compound & symmetry & case & expt. & theory & remark & result \\
\hline
Ga$_2$Al$_2$Fe$_7$ & P$\bar{6}$m2 & - & - & PBE & - & cell volume per atom 13 Å³ per atom \\
monoclinic InSe & - & - & - & PBE+D3(BJ) & - & cell volume per atom 26 Å³ per atom \\
PdCo$_3$ & C2/m & spins ferromagnetic & - & PBE & doubtful: it includes the strain energy of another functional's geometry & E$_f$ 0.1 eV/atom \\
hcp Co & P6$_3$/mmc & - & ordered moment = 1.71 μB (powder, for Co) & LDA & - & electronic density of states near the Fermi level (within about 0.2 eV) 1.039 states/eV per atom; average v$_F$ 3.177 10⁵ m/s; spin polarization near the Fermi level -23.62 %; maximum atom-resolved spin moment 1.443 μB \\
CuSr$_2$SbO$_6$ & Fm$\bar{3}$m & +1% uniaxial strain along [001] & - & PBEsol & - & magnetic moment per atom 0.0 μB/atom \\
beta-CuCl & - & -3% biaxial strain in the (0001) plane & unstrained CuCl (nantokite, F-43m): density = 4.14 g/cm³ (measured specific gravity); unstrained CuCl (wurtzite, P63mc): a = 3.91, c = 6.42 Å (high-temperature phase) & PBEsol & - & a-axis lattice constant 3.608 Å; unit-cell parameter c 6.414 Å; ρ 4.548 g/cm³; ⟨d$_{NN}$⟩ 2.232 Å; shortest center-to-vertex distance in the Cl coordination polyhedron 2.232 Å; longest Cl–neighbour distance in the first coordination sphere 2.300 Å \\
Sc$_2$InN$_3$ & P$\bar{3}$m1 & on the lattice of YSc2N3 & - & PBE & without LO-TO splitting & ω$_{max}$(Γ) 570 cm-1 \\
Al$_4$Sb$_3$P & P$\bar{4}$3m & -3% biaxial strain in the (001) plane, other dimensions held & - & PBEsol & doubtful & energy difference ΔE with respect to the unstrained lattice 22.05 meV per atom \\
ZnS & P3m1 & -2.4% biaxial strain in the (0001) plane & - & PBE & - & energy difference ΔE with respect to the unstrained lattice 11.58 meV per atom; average in-plane normal stress (+ tensile, − compressive) -3.762 GPa \\
Ti$_2$SrBaO$_6$ & Pm & - & Ba0.5Sr0.5TiO3 (alloy, Pm-3m): optical gap = 3.05 eV (film, spin-coated at 5500 rpm on Si, annealed at 850 C, Tauc plot from reflectance) & r2SCANh & - & calculated E$_g$ 3.2 eV \\
half-Heusler FeTaSb & - & - & - & PBEsol & without LO-TO splitting & ω$_{max}$(Γ) 278 cm-1 \\
WVO$_5$ & Pmn2$_1$ & -1.2% biaxial strain in the (001) plane & - & MACE-MPA-0 (machine-learned potential) & - & energy difference ΔE with respect to the unstrained lattice 3.590 meV per atom; average in-plane normal stress (+ tensile, − compressive) -3.693 GPa \\
NiRu & R$\bar{3}$m & +3% biaxial strain in the (0001) plane & - & SevenNet-0 (machine-learned potential) & - & cell volume per atom 13 Å³ per atom \\
YSc$_5$N$_6$ & C2/m & - & - & PBE & - & ρ 4.558 g/cm³; ⟨d$_{NN}$⟩ 2.259 Å; a-axis lattice constant 16.85 Å; unit-cell edge length b 3.244 Å; unit-cell parameter c 5.623 Å; lattice angle β of the conventional cell 109.5 deg \\
Al$_2$YLuO$_6$ & Imm2 & - & - & r²SCAN & - & calculated smallest direct gap 5.134 eV \\
Ga$_2$In$_3$As$_5$ & I$\bar{4}$m2 & -1% biaxial strain in the (100) plane & - & CHGNet 0.3.0 (machine-learned potential) & - & cell volume per atom 27 Å³ per atom \\